| Formula | Space group | System | Method | Remark | Result | experiment |
|---|---|---|---|---|---|---|
| Bi2GeSe4 | - | isolated sheet | HSE06 | - | theoretical smallest direct gap 0.773 eV | - |
| Heusler AlCo2Nb | - | -1% strain applied along the [001] axis | r2SCAN | - | net moment 0.50 μB per atom | unstrained AlCo2Nb (Fm-3m): saturation moment per atom 0.3375 μB |
| AuO2Sb | R-3m | (0001) plane strained biaxially by -2% | MS1 | - | volume 17.1 Å³ per atom | - |
| Ge2Lu2Zn | Immm | - | r2SCAN | - | bulk modulus 88 GPa | - |
| Ag2HgSSe3Sn | Cm | - | PET-OMAD-S (machine-learned potential) | - | lowest optical phonon at the zone centre (negative if imaginary) 23.15 cm⁻¹ | - |
| AlO3Sb | Cm | lattice parameters set to SbGaO3 values | DSH | - | theoretical smallest direct gap 5.030 eV; median energy of the optical transitions 9.241 eV | - |
| Ce2TiO6 | P-3m1 | - | PBEsol | doubtful | mean electron mass 3.95 electron masses | - |
| AgAl2CuO4 | P-6m2 | - | r²SCAN+D4 | - | theoretical smallest direct gap 2.365 eV | - |
| GeO3Sn | Pm-3m | - | HSE06+BSE | - | reflectance at 589 nm 22.45 %; refractive index at 589 nm 2.801 | - |
| AlO8TlW2 | P-3m1 | - | HSE06 | - | theoretical band gap 6.29 eV | - |
| ordered Sn0.5Ge0.5As2Se4 | - | isolated sheet | PBEsol | - | mean distance to the nearest neighbour 2.617 Å; height between the outermost atoms 10.03 Å; lattice constant a 3.814 Å; lattice constant b 6.616 Å; mean distance from the As site to its 6 nearest neighbours 2.712 Å | - |
| CuNi5Si4 | P4/mmm | - | N12 | - | density of states within about 0.2 eV of the Fermi level 0.371 states/eV per atom | - |
| C8H8I4 | P2_1/c | +3% strain applied along the [010] axis | HSE06+D3(BJ) | - | theoretical band gap 3.51 eV | - |
| Ag6Au2Mn | P-1 | - | vdW-DF-cx | - | net moment 0.47 μB per atom | - |
| AgAsBaO4 | P-42c | - | LDA | doubtful: it includes the strain energy of another functional's geometry | energy of formation -1.59 eV per atom | - |
| Ga2Mg2S2Se3 | P-3m1 | - | rev-vdW-DF2 | - | energy of formation -1.03 eV per atom | - |